formula	symmetry	system	functional	remark	result	observed
CuTaO3	R-3c	-	vdW-DF-C09	-	Debye characteristic temperature from elastic data 428.2 K	-
Rh-Cu-Al compound RhCuAl2	P2/m, monoclinic	-	r²SCAN	-	density of states N(E) averaged over approximately E_F ± 0.2 eV 0.316 states/eV per atom; average electron speed at the Fermi level 7.362 10⁵ m/s	-
K2AuInI6 (potassium gold indium iodide)	P4/mmm, tetragonal	-	PET-OMat-S (machine-learned potential)	-	G_VRH 6.40 GPa; Young's modulus E in the Hill approximation 17.33 GPa; C11 37.82 GPa; C12 11.98 GPa; C13 12.82 GPa; C33 29.68 GPa	-
Sc2CoSiN4	P-6m2, hexagonal	-	SevenNet-l3i5 (machine-learned potential)	-	E_form -0.8 eV/atom	-
TaBiP2O10	Pm, monoclinic	-	PBE	doubtful	density of states N(E) averaged over approximately E_F ± 0.4 eV 0.379 states/eV per atom	-
Sn2WSiO8	R3m, rhombohedral	at p = 2 GPa	r²SCAN	-	volumetric change -2.873 %	-
ordered Sr0.5Ca0.5AlO3	P4/mmm, tetragonal	+1.5% strain applied along the [001] axis	PBE	-	length of lattice vector a 5.349 angstrom; unit-cell edge length c 3.847 angstrom; D_calc 4.189 g/cm3; mean nearest-neighbour distance 2.054 angstrom; shortest O–X distance (X in the first shell) 1.891 angstrom; largest O–ligand distance in the first coordination shell 1.923 angstrom	-
Sc3AlIn2N6	C2/m	-	PBE	doubtful: it includes the strain energy of another functional's geometry	E_form -1.0 eV/atom	-
AlBN2	P3m1, trigonal	-2.4% biaxial strain parallel to (0001)	SevenNet-l3i5 (machine-learned potential)	-	E_strain 16.56 meV/atom; mean in-plane stress (negative in compression) -13.93 GPa	-
FeB2N3	R32, rhombohedral	ferromagnetic configuration	r²SCAN	-	magnetic moment per atom 0.2 μ_B/atom	-
MnAl2Te4 (manganese aluminum telluride)	Fmm2, orthorhombic	-	PBEsol	-	length of lattice vector a 8.311 angstrom; unit-cell parameter b 8.331 angstrom; unit-cell edge length c 12.19 angstrom; D_calc 4.875 g/cm3; mean nearest-neighbour distance 2.645 angstrom; shortest Te–X distance (X in the first shell) 2.640 angstrom	-
GaNbO4 (gallium niobium oxide)	Cmmm, orthorhombic	+1% biaxial strain parallel to (001)	PBEsol	-	calculated E_gap 1.5 eV	-
ZrBr (zirconium bromide)	R-3m, rhombohedral	+0.8% biaxial strain parallel to (0001)	PBE+D3(BJ)	-	average volume per atom 25 Å3/atom	unstrained ZrBr (R-3m): volume 24.86 Å³/atom (diffraction)
Ba2Sc2NiO6 (barium scandium nickel oxide)	I4mm, tetragonal	-	PBE+U	-	magnetic moment per atom 0.2 μ_B/atom	-
Cd2SnSe2Te	I4/mmm	-	MACE-MPA-0 (machine-learned potential)	-	lowest ω_opt(Γ) (< 0 if imaginary) -38.17 1/cm	-
NbZrTa2Si8	Amm2	-	PW91	doubtful: it includes the strain energy of another functional's geometry	E_form -0.4 eV/atom	-